DFT results

Task: estimate the SOGGA result for a neutral P interstitial in Ca₃BPO₃ [P6₃/mmc] (relative to the pure elements, supercell of 48 atoms) (remark: doubtful: it includes the strain energy of another functional's geometry).
Answer: E_f 1.28 eV

Q: What does GGA-PBEsol give for a Hg dopant on a Zn site in Nb₃Zn [Pm3̄n] (1 in every 8 substituted)?
A: The substitution energy E_sub is 0.13 eV.

Q: What does GGA-PBEsol give for RbZn2BO3Cl2 [R32]?
A: The calculated largest Eg near the Fermi energy is 3.837 eV and the calculated electronic gap between occupied and empty levels is 3.837 eV.
Experiment gives RbZn2BO3Cl2 (R32) an optical gap of 6.26 eV (UV absorption).

Task: estimate the r²SCAN-L result for a Pd dopant on a Mo site in A15 Mo₃Al (1 in every 24 substituted) (remark: doubtful: it includes the strain energy of another functional's geometry).
Answer: substitution energy E_sub 1.05 eV

Task: estimate the r²SCAN+D3(BJ) result for Mo substituting for Ta in TaRu3B [Pm-3m] (1 in 8).
Answer: electronic density of states near the Fermi level (within about 0.4 eV) 0.311 states/eV per atom

Q: What does BLYP give for a (0001)-oriented Mg₂Sc₂Ag₃ surface [R3̄m] (14.2 Å thick film)?
A: The work function φ is 2.77 eV.

Q: What does MACE-MPA-0 (machine-learned potential) give for Co3Cu2 [R-3m]?
A: The lowest Γ-point phonon frequency excluding acoustic modes (imaginary reported as negative) is 77.96 cm-1.

Task: estimate the rVV10 result for a neutral Se vacancy (6-fold site) in Sb₃Se₄ [R3̄m] (calculated in a cell of 49 atoms).
Answer: electronic density of states near the Fermi level (within about 0.4 eV) 0.308 states/eV per atom

Task: estimate the PET-OMat-S (machine-learned potential) result for the (101) surface of V4Ru4Ni5 [I4/m] (10.4 Å film).
Answer: E_surf 2.57 J m-2

Task: estimate the HSE result for Al substituting for Pt in Y4Rh3Pt [P4/mmm] (1 in 4) (remark: doubtful: it includes the strain energy of another functional's geometry).
Answer: substitution energy E_sub 2.08 eV

Task: estimate the rev-vdW-DF2 result for an As dopant on a S site in Sn₃S₂Se₄ [P3̄m1] (1 in every 8 substituted) (remark: doubtful: the moment doesn't fit the electron count, so bands are partly filled on this k-mesh).
Answer: total spin magnetic moment of the cell 0.557 μ_B and maximum local spin moment 0.077 μ_B

Task: estimate the GGA-PBEsol result for Ba2AuIn4Ge3 [P-4m2].
Answer: ΔHf -0.40 eV/atom

Task: estimate the r²SCAN result for a (001)-oriented ordered Sn₀.₅Ge₀.₂₅Si₀.₂₅ surface [P2₁/m] (20.9 Å thick hydrogen-passivated film).
Answer: IP 4.52 eV

Task: estimate the r²SCAN+rVV10 result for the (010) surface of GaAl4As2Sb3 [Cm] (8.4 Å film).
Answer: electron affinity 4.11 eV

Task: estimate the PET-MAD-S 1.6 (machine-learned potential) result for Sc3RuGa2Al3 [P-62m].
Answer: ΔHf -0.74 eV/atom

Task: estimate the LDA result for Ag2CoSn3Se8 [R-3m].
Answer: electronic density of states near the Fermi level (within about 0.4 eV) 0.272 states/eV per atom and maximum local spin moment 0.000 μ_B

Q: What does r²SCAN give for a (110)-oriented TiNb₂Mo₃ surface [P4/mmm] (4.5 Å thick film)?
A: The electronic density of states near the Fermi level (within about 0.2 eV) is 1.357 states/eV per atom.

Task: estimate the optB86b-vdW+U+SOC result for Ag substituting for Co in Ba2UCoO6 [Fm-3m] (1 in 4) (remark: doubtful).
Answer: electronic density of states near the Fermi level (within about 0.4 eV) 0.412 states/eV per atom

Task: estimate the HSE result for a (010)-oriented HfSiC₂ surface [Pmc2₁] (6.2 Å thick film).
Answer: calculated energy band gap 1.25 eV

Q: What does r²SCAN+SOC give for a neutral Pd vacancy (site 2 of 4) in LaPd9In2 [P4/mmm] (24-atom cell, from the pure elements) (remark: doubtful: it includes the strain energy of another functional's geometry)?
A: The E_f is 1.16 eV.

Task: estimate the HSE result for a (010)-oriented K₂Cd₃SnP₄ surface [Cm] (8.6 Å thick film).
Answer: IP 4.53 eV

Task: estimate the r²SCAN result for a Cl dopant on an O site in LaCuO₃ [R3̄c] (1 in every 24 substituted) (remark: doubtful).
Answer: substitution energy E_sub 2.16 eV

Task: estimate the HSE result for a (001)-oriented Sr₂Pt₂Al₃ surface [C2/m] (6.5 Å thick film).
Answer: calculated energy band gap 0.00 eV

Q: What does MACE-MPA-0 (machine-learned potential) give for Hf2TiNbN4 [R3m]?
A: The volume is 11.0 Å³/atom.

Task: estimate the r²SCAN+D3(BJ) result for a 2D slab of Hf₂Ti₂SnS₁₀ [C2/m] (1L nanosheet).
Answer: mean nearest-neighbour distance 2.465 Å, separation of the outermost nuclei along the surface normal 2.992 Å, unit-cell edge length a 3.558 Å and lattice parameter b 30.97 Å

Task: estimate the optB88-vdW result for HfPt2Se3Te3 [Cm].
Answer: electronic density of states near the Fermi level (within about 0.2 eV) 0.178 states/eV per atom

Task: estimate the HSE result for the (100) surface of Zr2AuC [Cmcm] (6.5 Å film).
Answer: work function φ 3.41 eV

Task: estimate the r²SCAN result for Bi substituting for Rh in CsCl-type RhIn [Pm-3m] (1 in 16).
Answer: electronic density of states near the Fermi level (within about 0.4 eV) 0.495 states/eV per atom

Q: What does r²SCAN give for a neutral O interstitial in BaGa [R-3m] (28-atom cell) (remark: doubtful: the moment doesn't fit the electron count, so bands are partly filled on this k-mesh)?
A: The total spin magnetic moment of the cell is 1.25 μ_B and the maximum local spin moment is 0.019 μ_B.

Q: What does PBEsol+D3(BJ) give for a Zn dopant on an Au site (next to 10 Mg) in Mg₅Au₃ [I4/mcm] (doped with 5.56% zinc)?
A: The electronic density of states near the Fermi level (within about 0.4 eV) is 0.260 states/eV per atom.

Task: estimate the r²SCAN result for neutral Te on the In site in Ni₂InTe [Pbcm] (relative to the pure elements, supercell of 32 atoms).
Answer: E_f -0.18 eV

Task: estimate the LDA result for a Sb dopant on a Pb site in Pb₂GeBr₆ [P3̄1m] (1 in every 6 substituted) (remark: doubtful: the cell's symmetry or starting geometry may have kept it from a lower structure).
Answer: total spin magnetic moment of the cell 0.499 μ_B and maximum local spin moment 0.132 μ_B